DFT results

Formula & Symmetry & Case & Method & Remark & Result & experiment \\
\hline
MoRuGe2 & P21 & (100) surface, 9.8 Å film & GGA-PBE & - & work function 4.38 eV & - \\
Zr$_{4}$Sc$_{2}$GaTe$_{2}$ & Amm2 & - & PW91 & - & density of states within about 0.4 eV of the Fermi level 0.537 states/eV per atom & - \\
rock-salt TaC & Fm-3m & (110) face, 9.5 Å film & GGA-PBE & - & mean distance to the nearest neighbour 2.173 Å; distance between the film's outermost nuclei 7.948 Å; shortest distance between two atoms 2.104 Å & - \\
Rh$_{2}$CdSn & Fm-3m & V$_{\mathrm{Sn}}^{×}$, 32-atom cell, from the pure elements & PET-OMAD-S (machine-learned potential) & - & formation energy 2.49 eV & - \\
Li$_{2}$Si & R-3m & Ag$_{\mathrm{Li}}$ (13-fold site), 25% Ag & revPBE+D3(BJ) & - & density of states within about 0.4 eV of the Fermi level 0.191 states/eV per atom & - \\
Ti$_{2}$GeO$_{6}$ & C2 & - & SevenNet-l3i5+D3(BJ) (machine-learned potential) & - & formation energy -2.51 eV per atom & - \\
GaAlAs$_{2}$ & P1 & V$_{\mathrm{Al}}^{×}$ (site 2 of 3), 24-atom cell, from the pure elements & MS2 & doubtful: it includes the strain energy of another functional's geometry & formation energy 4.37 eV & - \\
cubic Na$_{3}$SbSe$_{4}$ & - & - & GGA-PBEsol & - & lattice constant a 7.407 Å & a = 7.48 Å (powder XRD) \\
Pb4HfSnSb2O13 & Cm & - & SevenNet-l3i5 (machine-learned potential) & - & volume 14.8 Å³ per atom & - \\
Pt$_{2}$Li$_{3}$AgH$_{4}$ & C2 & - & PET-OMat-S (machine-learned potential) & doubtful: the cell and its end members may not have kept one structure & energy of mixing from PtAg2H2 and PtLi2H2 in the Immm structure 1.243 meV/atom & - \\
hexagonal WSi$_{2}$ & - & (0001) face, 11.0 Å film & optB88-vdW & doubtful: it includes the strain energy of another functional's geometry & surface energy 1.98 J/m² & - \\
In$_{5}$P$_{4}$As & Cm & V$_{\mathrm{P}}^{×}$ (site 2 of 4), 30-atom cell, from the pure elements & r²SCAN & - & formation energy 2.99 eV & - \\
Bi$_{2}$InSbTe$_{6}$ & Pm & atomically thin sheet, 2 layers & r²SCAN+rVV10 & doubtful & ionization potential 5.12 eV & - \\
In3GaTe4 & I-42m & (100) surface, 4.1 Å film & GGA-PBEsol & - & electron affinity 4.42 eV & - \\
alpha-ZrSi & Pnma & (001) face, 10.6 Å film & r²SCAN & - & work function 3.89 eV & - \\
ZnSe & - & (11-20)-cut slab, about 8 Å thick, with Te for the outermost Se & HSE & - & electron affinity 3.07 eV & - \\